When MnSiO3 clinopyroxene is calculated with MS2 (remark: in its own antiferromagnetic order), the net magnetic moment is 0.00 μB/atom.
When orthorhombic NdFeO3 is calculated with vdW-DF-cx (remark: in its own antiferromagnetic order; 4f moments left out), the net magnetic moment is 0.00 μB/atom.
We ran DFT-LDA on VCl3 (R-3, no. 148) and found that its net magnetic moment is 0.50 μB/atom.
We ran vdW-DF-cx on Rb2CuCl4 (Cmce, no. 64) (remark: in its own antiferromagnetic order) and found that its net magnetic moment is 0.00 μB/atom.
When NaCrSi2O6 pyroxene is calculated with BEEF-vdW (remark: in its own antiferromagnetic order), the net magnetic moment is 0.00 μB/atom.
When siderite (FeCO3) (R-3c, no. 167) is calculated with DFT (PBEsol) (remark: in its own antiferromagnetic order), the net magnetic moment is 0.00 μB/atom.
When rutile-type CrO2 is calculated with revPBE+D3, the net magnetic moment is 0.67 μB/atom. Measurements on CrO2 (P42/mnm) find a saturation moment per atom of 0.677 μB (0 K).
When CoF2 (P42/mnm, no. 136) is calculated with HSE06+D3 (remark: D3 may have made this false; in its own antiferromagnetic order), the net magnetic moment is 0.00 μB/atom.
We ran BEEF-vdW on gupeiite (Fe3Si) and found that its net magnetic moment is 1.31 μB/atom. Measurements on it find a saturation moment per atom of 1.2 μB (DO3, extrapolated to 0 K).
When Gd2CuO4 (I4/mmm, no. 139) is calculated with RPBE (remark: in its own antiferromagnetic order), the net magnetic moment is 0.00 μB/atom.
We ran DFT-LDA on Co2TiSi (Fm-3m, no. 225) and found that its net magnetic moment is 0.36 μB/atom. In the lab, it shows a saturation moment per atom of 0.4725 μB (polycrystal, 2 K, SQUID-VSM saturation magnetization).
When pyrite-type NiSe2 (Pa-3, no. 205) is calculated with LAK (remark: in its own antiferromagnetic order), the net magnetic moment is 0.00 μB/atom.